Computed values

rhombohedral K2Na2ZnSb2 (space group R-3m, rhombohedral) by r²SCAN+rVV10 -> magnetic moment 0.0 μB per atom
cubic LiGeSb (space group F-43m, cubic) by LDA -> magnetic moment 0.0 μB per atom
orthorhombic Tl2ThSnTe4 (space group Imma, orthorhombic) by HSE06 -> computed smallest direct gap 1.10 eV
orthorhombic Li3RhAl2 (space group Amm2, orthorhombic) by r2SCAN -> V/N 14 Å3/atom
hexagonal ThRh2 (space group P63/mmc, hexagonal) by r2SCAN -> V/N 19 Å3/atom [experiment: volume = 18.09 Å³/atom (diffraction)]
cubic Th3Sb4 (space group I-43d, cubic), temperature: 600, bands: hse06, carriers: electrons, doping: 19 by strained cells' levels (r²SCAN, without spin-orbit coupling) -> electron DP constant 3.1 eV
cubic Cs2LiYH6 (space group Fm-3m, cubic) by r²SCAN+rVV10 -> computed smallest direct gap 3.22 eV
gamma-copper monobromide by r²SCAN+D4 -> enthalpy of formation -0.3 eV per atom [experiment: formation enthalpy = -104.6 kJ/mol (sphalerite)]
trigonal magnesium thioindate (space group P-3m1, trigonal) by r²SCAN+rVV10 (remark: or more) -> hole effective mass in the heaviest direction 50 m₀
orthorhombic silver metaantimonate (space group Cmcm, orthorhombic) by a learned potential, which relaxed it where DFT didn't -> volume from machine-learning force field relaxation without DFT refinement 12.21 Å3/atom, formation energy of the structure optimised solely with a machine-learnt potential -1.161 eV per atom, ΔE_hull from MLFF-only structural relaxation 63 meV atom⁻¹
tetragonal Zr2Pd (space group I4/mcm, tetragonal), wavelength: 633, thickness: 10 by PBEsol -> chroma C* 6, flat-surface solar absorptance 34 %, visible light transmittance of a film 10 nm thick 23 %, width of the photon-energy range with indefinite permittivity 0.00 eV, 633 nm reflectivity contrast between light polarizations 6 points, average 400–700 nm optical absorption per particle volume for a small spherical nanoparticle in water 15.6 μm² per μm³
AuCu3-type ScIn3 (space group Pm-3m) by phonons alone in PBEsol, at 300 K -> electron λ_mfp(300 K) 8.6 nm
trigonal potassium dithionate (space group P321, trigonal) by HSE06 -> computed energy gap 7.0 eV
monoclinic lanthanum diarsenide (space group Cc, monoclinic) by r²SCAN+rVV10 -> computed smallest direct gap 1.05 eV
Mg2PdAg (space group Fm-3m) by PBEsol -> room-temperature resistivity 4 micro-ohm cm
triclinic Si2P4O3F2 (space group P-1, triclinic) by r²SCAN+rVV10 with independent particles and HSE06's gap, where absorption reaches 1 per μm (remark: by direct transitions alone, 0.04 eV above the indirect gap) -> optical absorption edge taken at α = 1 μm⁻¹ 1.44 eV